First-principles data

When monoclinic Na3La2ScTe6 (C2/m) is calculated with r2SCAN+rVV10, the calculated smallest same-k valence-to-conduction gap with SOC is 1.76 eV.

We ran r2SCAN+rVV10 on triclinic NbI2Br2Cl (P-1) and found that its calculated smallest same-k valence-to-conduction gap with SOC is 1.23 eV.

When tetragonal Cs2TlBiO4 (I-4) is calculated with r2SCAN, the calculated smallest same-k valence-to-conduction gap with SOC is 1.27 eV.

We ran r2SCAN+rVV10 on monoclinic Rb2Sn2Te3 (C2/c) and found that its calculated smallest same-k valence-to-conduction gap with SOC is 0.78 eV.

When monoclinic NaAu(NO3)4 (P21/c) is calculated with r2SCAN, the calculated smallest same-k valence-to-conduction gap with SOC is 2.67 eV.

When Pt2Ga2O7 (Fd-3m) is calculated with r2SCAN, the calculated smallest same-k valence-to-conduction gap with SOC is 3.16 eV.

When AuIn5Te8 (C2) is calculated with r2SCAN+rVV10, the calculated smallest same-k valence-to-conduction gap with SOC is 0.24 eV. In experiments on AuIn5Te8 (alloy, P-42c), the band gap is 0.77 eV (UV-vis absorption).

We ran r2SCAN+rVV10 on triclinic BaTe4Cl6 (P-1) and found that its calculated smallest same-k valence-to-conduction gap with SOC is 1.86 eV.

We ran r2SCAN on BaPtV2O8 (P-3) and found that its calculated smallest same-k valence-to-conduction gap with SOC is 2.31 eV.

We ran r2SCAN+rVV10 on triclinic WNBr3 (P-1) and found that its calculated smallest same-k valence-to-conduction gap with SOC is 1.56 eV.

We ran r2SCAN on cubic PtSiS (P213) and found that its calculated smallest same-k valence-to-conduction gap with SOC is 1.79 eV.

When triclinic Ag2HgPdCl6 (P-1) is calculated with r2SCAN+rVV10, the calculated smallest same-k valence-to-conduction gap with SOC is 1.74 eV.